DFT results

SrPbRu$_2$O$_6$ (I$\bar{4}$2m, No. 121), under biaxial strain of +0.5% in the (110) plane | PBEsol | lattice constant a 5.500 Å | length of lattice vector c 7.973 Å | mass per unit volume 8.166 g/cc | average distance from each atom to its closest neighbor 2.091 Å | min. O–1NN distance 1.974 Å | distance from O to its farthest first-shell neighbor 1.994 Å
VSnO4 (Cmmm), at 3 GPa | PBE | V/N 11.2 Å³ per atom
In$_2$GaAlS$_6$ (R3, No. 146) | PBE | theoretical minimum direct band gap 0.808 eV
TaMoN$_2$ (P$\bar{3}$m1, No. 164) | PET-OMat-S (machine-learned potential) | elastic tensor component C$_{44}$ 268.9 GPa | VRH Poisson's ratio 0.250 | longitudinal sound velocity v$_l$ (polycrystalline) 7.120 km/s | transverse acoustic velocity v$_T$ in polycrystalline form 4.112 km/s | Debye temperature from elastic constants 621.3 K
AgCuAl4 (P4/mmm) | LDA | density of electronic states g(E) within roughly 0.2 eV on either side of the Fermi level 0.311 states/eV per atom
Sn2SSe3 (C2) | PET-OMat-S (machine-learned potential) (remark: doubtful: it relaxed to a cell whose proportions differ from the given one's by over 8%) | G$_H$ 5.99 GPa | aggregate Young's modulus Y (VRH) 14.74 GPa | VRH Poisson's ratio 0.230 | longitudinal sound velocity v$_l$ (polycrystalline) 2.022 km/s | transverse acoustic velocity v$_T$ in polycrystalline form 1.197 km/s | Debye temperature from elastic constants 122.4 K
NiCu (P$\bar{6}$m2, No. 187) | MACE-MPA-0 (machine-learned potential) | energy relative to the CuPt-type phase 10.63 meV per atom
SrCaZr$_2$O$_6$ (Cmmm, No. 65), in the unit cell of BaCaZr$_2$O$_6$ | r²SCAN+rVV10 | theoretical electronic band gap 3.75 eV
RbO4Cl (F-43m), +2.4% biaxial strain in the (001) plane | mBJ | CBM effective mass 1.09 m_0
TiF (P6$_3$/mmc, No. 194), at 10 GPa | PBEsol (remark: doubtful: it includes the strain energy of another functional's geometry) | enthalpy difference with respect to the P42/mmc structure 72.59 meV per atom
GaTe (P6$_3$/mmc, No. 194), in the unit cell of GaSe | LDA | density of electronic states g(E) within roughly 0.2 eV on either side of the Fermi level 0.078 states/eV per atom
GaAlN$_2$ (R3m, No. 160) | PBE | theoretical minimum direct band gap 2.800 eV
Zr3Si3N8 (R3) | PBEsol | directionally averaged hole effective mass (harmonic mean) 1.473 m_0
In3GaPAs3 (R3m) | PET-OMat-S (machine-learned potential) | formation energy -0.22 eV atom⁻¹
BaHgGeSe$_4$ (Ama2, No. 40) | r²SCAN | directionally averaged hole effective mass (harmonic mean) 0.776 m_0
ZrPt$_7$Si$_8$ (Pm, No. 6) | MACE-MPA-0 (machine-learned potential) | formation energy -0.64 eV atom⁻¹
BeTe$_3$ (P$\bar{4}$2$_1$m, No. 113) | PBE | V/N 31.8 Å³ per atom
Ga4PAsSb2 (Pm), -2.4% uniaxial strain along [100] | PBE | distance from P to its farthest first-shell neighbor 2.466 Å | average strain perpendicular to the loading direction 0.767 %
W3TiS2Se6 (P3m1) | PBE+D3(BJ) | density of electronic states g(E) within roughly 0.4 eV on either side of the Fermi level 0.160 states/eV per atom
YScV$_2$O$_6$ (P$\bar{3}$m1, No. 164), nonmagnetic calculation | PBEsol (remark: doubtful: it includes the strain energy of another functional's geometry) | energy relative to the ferromagnetically initialized configuration 249.1 meV per V atom
ScGe$_2$GaTe$_5$ (P3m1, No. 156), under biaxial strain of -1% in the (0001) plane | rVV10 | ε$_⊥$ (normal to the (0001) plane) 1.402 %
Ni2PdIn3 (Cmmm), +1% biaxial strain in the (001) plane | r²SCAN | distance from Pd to its farthest first-shell neighbor 2.754 Å | ε$_⊥$ (normal to the (001) plane) -0.617 %
gamma′-Ni3Al (Pm-3m), at 8 GPa | PBEsol | density of electronic states g(E) within roughly 0.2 eV on either side of the Fermi level 0.893 states/eV per atom | avg. Fermi velocity v$_F$ 2.411 10⁵ m/s | spin polarization near the Fermi level -34.91 % | largest local spin magnetic moment μ$_{spin}$ 0.227 Bohr magnetons | Drude plasma energy ħω_p averaged over directions 4.500 eV | ρ$_{0λ}$ averaged over transport directions 9.203 10⁻¹⁶ Ω m² [lab value: Ni3Al (cubic Cu3Au type (L1_2), Pm-3m) at ambient pressure: ordered moment 0.075 μB (for Ni, magnetisation)]
In3GaTeSe3 (P3m1), +1.5% shear strain between [11-20] and [1-100] | HSE06@PBE | theoretical minimum direct band gap 0.615 eV